Computed values

Q: What does r2SCAN+rVV10 give for tetragonal Al₂PdS₄ (I4/m)?
A: The V/N is 20.2 A^3/atom.

Task: estimate the r²SCAN result for tetragonal CdGa₈K₃ (I-4m2).
Answer: net magnetization 0.00 Bohr magnetons per atom

Q: What does r²SCAN give for hexagonal elemental potassium (P6₃/mmc)?
A: The net magnetization is 0.00 Bohr magnetons per atom.

Q: What does PBEsol give for hexagonal AuZn₅ (P-62m)?
A: The room-temperature resistivity is 6.4 μΩ-cm.

Q: What does derived from G0W0@r2SCAN (with r2SCAN's spin-orbit coupling added) give for rhombohedral AuNa₅Sb₂ (R-3m)?
A: The calculated absolute deviation of the G0W0 bandgap with spin-orbit coupling from 0.8 eV is 0.08 eV.

Task: estimate the r2SCAN+rVV10 result for monoclinic Mg₂N₃Nb (Cc).
Answer: density ρ 4.86 g/cc and atomization energy per atom 5.41 eV/atom

Task: estimate the r²SCAN result for cubic Nb₆SbSn (Pm-3).
Answer: density ρ 8.93 g/cc, energy relative to competing phases -3 meV atom⁻¹, atomization energy per atom 5.85 eV/atom and electronic density of states at the Fermi level N(EF) 1.11 per eV per atom

Q: What does r²SCAN give for tetragonal CaSi₄Y (I-4m2)?
A: The heat of formation is -0.49 eV/atom.

Task: estimate the r²SCAN result for monoclinic MgO₆Se₂Zn (P2₁/c).
Answer: heat of formation -1.45 eV/atom

Task: estimate the PBEsol result for inverse perovskite AlNSc₃ (wavelength: 555, thickness: 200).
Answer: CIELAB a* -3, color coordinate b* 5, CIE 1976 a,b chroma 6, solar absorptivity of a planar surface 51 %, daylight transmittance at a film thickness of 200 nm 0.0 % and width of the hyperbolic energy window 0.00 eV

Task: estimate the r²SCAN result for hexagonal Cu₅NaS₃ (P6₃22).
Answer: density ρ 5.01 g/cc, energy relative to competing phases -15 meV atom⁻¹, atomization energy per atom 3.71 eV/atom and electronic density of states at the Fermi level N(EF) 0.06 per eV per atom

Q: What does r²SCAN give for cubic AgS₂Sc (Fd-3m)?
A: The electronic contribution to the dielectric constant is 8.07, the wavenumber of the softest optical phonon is 21 cm⁻¹, the ω_max(Γ) with LO–TO splitting is 349 cm⁻¹ and the frequency ω for in-phase motion of silver and its periodic copies is 55 cm⁻¹.

Task: estimate the r2SCAN+rVV10 result for orthorhombic CuHgISe (Pna2₁).
Answer: conduction-band density of states effective mass 0.22 m₀, lightest principal electron mass 0.18 m₀, heaviest principal electron mass 0.27 m₀, energy of the next band above the CBM at the same k-point, relative to the CBM 0.94 eV, hole DOS mass 1.51 m₀ and smallest principal effective mass of holes 0.60 m₀

Task: estimate the r2SCAN+rVV10 result for CaIn2Te4 (I-42m).
Answer: net magnetization 0.00 Bohr magnetons per atom

Task: estimate the PBEsol result for tetragonal Co₂P₂Sr (I4/mmm).
Answer: heat of formation -0.91 eV/atom

Q: What does r2SCAN+rVV10 give for monoclinic Au₃RhSn₄ (P2/m)?
A: The heat of formation is -0.23 eV/atom.

Q: What does a learned potential, at 300 K with vibrations, on a structure that the potential relaxed and DFT didn't give for orthorhombic As₃Ni₅Pr (Cmcm)?
A: The vibrationally corrected equilibrium volume at room temperature (machine learning interatomic potential) is 14.69 A^3/atom.

Q: What does r²SCAN give for fcc copper?
A: The ρph(300 K) along the best-conducting direction (r2SCAN) is 1.69 μΩ-cm.

Task: estimate the r2SCAN with spin-orbit coupling result for monoclinic Bi₂HfRb₄S (Pm).
Answer: r²SCAN single-axis weight of the spin polarisation at the bottom of the conduction band 99 %, r²SCAN spin-splitting energy ΔE at the CBM 45 meV, r2SCAN share of the spin texture along one axis near the VBM 100 %, valence-band-edge spin splitting calculated with r²SCAN 88 meV and Rashba parameter at the conduction band minimum (r2SCAN) 0.71 eV Å

Task: estimate the r²SCAN result for LaPtSi (P-6m2).
Answer: room-temperature resistivity 49.9 μΩ-cm
Experimentally, LaPtSi (I41md) has a resistivity of 230 μΩ cm (polycrystal, 300 K, four-probe a.c. bridge).

Q: What does r2SCAN+rVV10, for the best-conducting or the mean polarisation give for orthorhombic HgI₄ (C222)?
A: The interband onset energy (interband ε₂ = 1, best-conducting or average polarisation) is 2.16 eV.

Task: estimate the r²SCAN result for double perovskite barium yttrium tantalate (Fm-3m).
Answer: V/N 15.1 A^3/atom

Task: estimate the r²SCAN result for trigonal HNSc₂ (P3m1).
Answer: density ρ 3.59 g/cc, atomization energy per atom 5.12 eV/atom and electronic density of states at the Fermi level N(EF) 0.422 per eV per atom

Q: What does r²SCAN give for orthorhombic Na₅O₄Y (Immm)?
A: The net magnetization is 0.00 Bohr magnetons per atom.